With r2SCAN, we obtain for MoP [P-6m2] (+2.4% uniaxial strain along [1-100], other dimensions held) a theoretical band gap Eg of 0.0 eV. As measured, unstrained MoP (P-6m2) has a band gap of 0 eV (a metal, no gap).

With HISS, we obtain for trigonal ordered Sn₀.₂₅Ge₀.₆₂₅Si₀.₁₂₅ [P3m1] (-1.5% uniaxial strain parallel to [0001]) a theoretical band gap Eg of 0.0 eV.

With HSE06, we obtain for LiB [P63/mmc] (on the lattice of IrB) a theoretical band gap Eg of 0.0 eV.

Calculations on Zn2CdTeO6 [R3] with HSE06 yield a theoretical band gap Eg of 2.9 eV.

Calculations on monoclinic Pb₂VCl₆ [C2/m] with HSE12s yield a theoretical band gap Eg of 3.0 eV.

With r²SCAN+SOC, we obtain for SrAlGa4 [P6/mmm] a theoretical band gap Eg of 0.0 eV.

With LDA, we obtain for tetragonal NbTiGe [I4/mmm] a theoretical band gap Eg of 0.0 eV.

Calculations on TaPd3 [Fmmm] with MS2 yield a theoretical band gap Eg of 0.0 eV.

Calculations on cubic VGe [P2₁3] (in the RuGe lattice) with TM yield a theoretical band gap Eg of 0.0 eV.

Calculations on rhombohedral Zn₃Cd₂S₂Te₃ [R3m] (under an applied pressure of 1.5 GPa) with r2SCAN yield a theoretical band gap Eg of 0.5 eV.

With LDA+SOC, we obtain for tetragonal Cr₄La₂Si₃GeC₂ [I4mm] a theoretical band gap Eg of 0.0 eV.

Calculations on trigonal SnAu₂In₂ [P-3m1] with HISS+SOC yield a theoretical band gap Eg of 0.0 eV.

Calculations on trigonal GeTiS₂Se₂ [P3m1] with r²SCAN-L yield a theoretical band gap Eg of 0.0 eV.

With DD-r²SCANH, we obtain for SrSe [R3m] a theoretical band gap Eg of 3.8 eV. As measured, SrSe (Fm-3m) has a band gap of 3.81 eV (single crystal, optical spectra).

With DD-r²SCANH, we obtain for trigonal BiSrAsO₆ [P312] a theoretical band gap Eg of 4.3 eV.

With HISS+SOC, we obtain for W3Si4 [I4/mmm] a theoretical band gap Eg of 0.0 eV.

Calculations on AlN [F-43m] (-3% biaxial strain in the (001) plane) with DSH yield a theoretical band gap Eg of 5.3 eV. When unstrained AlN (zincblende, F-43m) is measured, the band gap is 5.4 eV (298 K).

With LDA (VWN), we obtain for trigonal SnHfS₄ [P-3m1] ((0001) biaxial strain, ε = +1%) a theoretical band gap Eg of 0.9 eV.

Calculations on NiAs-type BaO (+2.4% uniaxial strain parallel to [1-100]) with PBEsol+D3(BJ)+SOC yield a theoretical band gap Eg of 2.3 eV. Experiment gives unstrained BaO (phase not stated) a band gap of 3.98 eV (2 K, direct, at X).

Calculations on rhombohedral ordered Sn₀.₄Si₀.₂Ge₀.₄ [R3m] (under an applied pressure of 4 GPa) with r2SCAN yield a theoretical band gap Eg of 0.0 eV.

Calculations on rhombohedral Hf₃S₃Se₂Te [R3] with HSE06+D3(BJ) yield a theoretical band gap Eg of 0.9 eV.

With HSE06, we obtain for tetragonal AlGaSc₂N₄ [P4/mmm] (under an applied pressure of 2.5 GPa) a theoretical band gap Eg of 1.6 eV.

Calculations on YVO4 [I41/amd] with mBJ yield a theoretical band gap Eg of 3.8 eV. As measured, YVO4 (I41/amd) has a band gap of 3.8 eV (zircon, single crystal, optical absorption and reflectance).

Calculations on orthorhombic CN [Pnnm] (-1% uniaxial strain parallel to [010]) with B3LYP yield a theoretical band gap Eg of 5.8 eV.

Calculations on rhombohedral Zn₂Mg₂BeTe₅ [R3m] (uniaxial strain ∥ [1-100]: +2.4%, transverse dimensions constant) with DSH yield a theoretical band gap Eg of 3.0 eV.

With PBEsol, we obtain for orthorhombic ZrBaO₃ [C222₁] (in the BaTiO₃ lattice) a theoretical band gap Eg of 3.0 eV. In experiments on unstrained ZrBaO3 (Pm-3m), the band gap is 4.93 eV (powder, diffuse reflectance).

Calculations on cubic PdZr₆Sb [Pm-3] with HSE06 yield a theoretical band gap Eg of 0.0 eV.

Calculations on Ca3ZnAl3In2 [P-62m] with HSE06 yield a theoretical band gap Eg of 0.0 eV.

Calculations on kesterite ZnCu₂SiS₄ with r2SCAN yield a theoretical band gap Eg of 2.1 eV. When ZnCu2SiS4 (wurtz-stannite, Pmn21) is measured, the band gap is 3.1 eV (indirect, E parallel to c, extrapolated to 0 K).

With HSE06, we obtain for cubic InAgZnCa [F-43m] (in the CaAuAgIn lattice) a theoretical band gap Eg of 0.0 eV.

With LDA, we obtain for rhombohedral Al₃In₂AsP₄ [R3m] a theoretical band gap Eg of 1.2 eV.

Calculations on Ti3P4 [Pnma] with HSE12 yield a theoretical band gap Eg of 0.0 eV.